According to DFT (PBEsol), shandite-type Ni3Sn2S2 (space group R-3m) (at 7.5 GPa) has a DOS within ~0.2 eV of E$_F$ of 0.479 states/eV per atom.
At the DFT (PBE) level, Nb2C (space group P-3m1) shows a volume of 14.1 Å3/atom.
At the DFT (r2SCAN) level, boron phosphide (space group P6$_3$/mmc) shows a volume of 10.3 Å3/atom. Experimentally, BP (F-43m) has a volume of 11.68 Å³/atom (diffraction).
At the LAK level, B2 cobalt aluminide shows a volume of 11.5 Å3/atom.
At the PBE+D4 level, rock-salt RbBr (space group Fm-3m) shows a volume of 42.1 Å3/atom. Measurements on it find a volume of 40.65 Å³/atom (diffraction).
According to DFT (PBEsol), hexagonal close-packed yttrium has a DOS within ~0.2 eV of E$_F$ of 1.963 states/eV per atom, an average Fermi velocity of 2.752 10⁵ m/s, a G$_{Hill}$ of 27.15 GPa, a Young's modulus (Voigt–Reuss–Hill average) of 67.14 GPa, a second-order elastic constant C$_{11}$ of 76.98 GPa and a second-order elastic constant C$_{12}$ of 24.39 GPa. Measurements on it find a shear modulus of 25.5 GPa (α), a Young's modulus of 64.8 GPa (hcp), a C11 of 78 GPa and a C12 of 29.3 GPa (hexagonal, single crystal, 75 K).
According to DFT (PBEsol), LiScAl$_6$ (space group Fm-3m) has a ρ$_{calc}$ of 2.688 g/cm^3, a mean nearest-neighbor separation of 2.858 Å, a unit-cell parameter a of 8.083 Å, a mean interatomic distance between scandium and its 12 nearest neighbouring atoms of 2.858 Å and a mean interatomic distance between lithium and its 12 nearest neighbouring atoms of 2.858 Å.
At the DFT (r2SCAN) level, MgHgS2 (space group P-4m2) (+2% biaxial strain in the (001) plane) shows a m$_e$* of 0.18 m_e.
According to DFT (PBEsol), half-Heusler TiRhSb has a direction-averaged hole mass m$_h$ (harmonic mean) of 0.694 m_e, a G$_{Hill}$ of 60.79 GPa, a Young's modulus (Voigt–Reuss–Hill average) of 161.6 GPa, a second-order elastic constant C$_{11}$ of 230.3 GPa and a second-order elastic constant C$_{12}$ of 121.2 GPa.
At the rev-vdW-DF2 level, NbO (space group Pm-3m) shows a DOS within ~0.2 eV of E$_F$ of 0.379 states/eV per atom.
According to DFT (PBE), AgAl$_5$ (space group P2/m) has a volume of 16.8 Å3/atom.
At the DFT (PBE) level, sodium iodide (space group Fm-3m) shows a calculated lowest direct bandgap of 3.737 eV. Experimentally, it has a band gap of 5.9 eV.